Simulation summary

tellurium (Pm-3m) by r2SCAN+rVV10 → volume 32 Å³/atom [experimental value: Te (P3121): volume 33.94 Å³/atom (diffraction)]
O4 S5 Sc1 Th4 (I4/mmm) by r2SCAN, for the best-conducting or the mean polarisation → ħω at interband Im ε = 1 (best-conducting or mean polarization) 2.88 eV, lowest plasmon energy for the most conductive or the average polarisation 1.03 eV
Ca1 Te2 (Pa-3), temperature: 600, bands: hse06, doping: 21 by r2SCAN's bands fitted to HSE06's (with spin-orbit coupling) → band gap Eg used in the calculation (HSE06 including spin–orbit interaction, overlap counted as negative) 2.50 eV
LaAsSe (Pnma), temperature: 600, bands: hse06, carriers: electrons, doping: 19 by AMSET without the carriers' screening of phonons (r2SCAN's bands fitted to HSE06's, with spin-orbit coupling) → μn at 600 K from AMSET 62 cm² V⁻¹ s⁻¹, AMSET electron mobility along the second-best axis at 600 K 23 cm² V⁻¹ s⁻¹, polar optical phonon (POP) fraction of intrinsic electron scattering at 600 K 90 %, 1/τ_POP (electrons, pure crystal, 600 K) 80.7 per ps, electron drift mobility μ computed using AMSET at a carrier density of 10¹⁹ cm⁻³ and 600 K 54 cm² V⁻¹ s⁻¹, electrical conductivity σ calculated with AMSET for 10¹⁹ cm⁻³ electron doping at 600 K 86 S/cm
F1 Ge4 H5 Pd2 Rh2 Sr5 (I-4m2) by r²SCAN → ωp,mid/ωp,min 9.8
Cu1 O1 Tl1 (I4_1/a) by r2SCAN+U → E_form -0.6 eV/atom
Mg1 Ni1 O2 (R-3m) by r2SCAN+U → average linear thermal expansion coefficient at 300 K from r2SCAN+U in the full quasi-harmonic approximation 10.4 ppm/K, r²SCAN+U fraction of the positive part of CTE(300 K) compensated by modes with γi < 0 0.00 %
CaAl2Si2-type BaMg2As2 (P-3m1) by r²SCAN → bulk modulus 49 GPa
barium thorium oxide (Pnma), wavelength: 193, thickness: 2000, diameter: 80, bias: 5, gap: HSE06, bands: semilocal by HSE06, with r2SCAN's spin-orbit correction → calculated band gap energy Eg of the photodiode material 5.10 eV
Be4 Te5 Zn1 (R3m) by r2SCAN+rVV10 → volume 24 Å³/atom
magnesium wolframate (C2/m) by r2SCAN+U (remark: without LO-TO splitting) → maximum zone-center phonon frequency (no LO-TO splitting) 971 1/cm [experimental value: MgWO4 (wolframite, P2/c): highest zone-centre phonon 916.8 cm⁻¹ (highest Raman-active mode (Ag); infrared modes not listed, Raman spectroscopy)]
ordered Mg0.5Zn0.5S (R3m) by HSE06 → volume 21 Å³/atom
Br9 Mg1 Rb3 Ti1 (P-31m) by r2SCAN with independent particles and HSE06's gap, at 589 nm → birefringence at 589 nm (if below the direct band gap) 0.014, n at 589 nm (for ħω < direct Eg) 2.02
B2 C1 Y1 (Pbam), spin-orbit: if heavy by r²SCAN → electrical resistivity due to phonon scattering at 300 K along the least resistive direction 21.08 μΩ-cm, ratio of the resistivity along the least conductive direction to that along the most conductive 1.82, r2SCAN Ziman electron-phonon resistivity at 77 K, SOC-corrected where applicable 1.72 μΩ-cm, temperature coefficient of the phonon-limited resistivity at 300 K (r2SCAN, with any spin-orbit correction) 0.501 % per K, electron Drude lifetime τD at T = 300 K from r2SCAN, with spin–orbit correction if any 12.0 fs, Drude plasma frequency from r2SCAN, SOC-corrected where applicable 3.74 eV
Pb2BiAuS4 (Cm) by rev-vdW-DF2 → magnetic moment 0.0 μ_B/atom
Ga1 In1 Se3 (Cc) by r2SCAN+rVV10 → magnetic moment 0.0 μ_B/atom
W4GeSi7 (P4mm) by r²SCAN → √⟨v_F²⟩ 7.64 10⁵ m/s, a-axis plasma energy ħω_p 2.60 eV, plasma frequency along the b axis 2.60 eV, unscreened plasma frequency along c 2.85 eV
Bi1 Fe1 O6 Pb1 Ti1 (R3) by r2SCAN+U → E_form -2.0 eV/atom
indium orthotantalate (100) (I4_1md) by r²SCAN → VBM depth below vacuum 7.9 eV
Co1 Pt2 (P-3m1) by r²SCAN → calculated density 17.56 g cm⁻³, signed distance to the hull of all other phases (positive above) 41 meV atom⁻¹, cohesive energy per atom 5.48 eV/atom, density of states at the Fermi energy 0.84 per eV per atom
Cu2 Li1 S2 (112) (I-42d) by r²SCAN → surface energy σ 0.4 J/m2
alpha-magnesium silver antimonide, start: r²SCAN by GW (G₀W₀@r2SCAN) → calculated electronic band gap 0.3 eV [experimental value: band gap 0.16 eV (estimate from experiment)]
B2 O6 Si1 Sr1 (R-3) by r²SCAN → volume 10 Å³/atom
B2 Mg1 O6 Sn1 (R-3), temperature: 300, grain: 20 by HSE06 → phonon thermal conductivity along c at 300 K from Boltzmann transport calculations with the HSE06 hybrid functional 10.93 W/m-K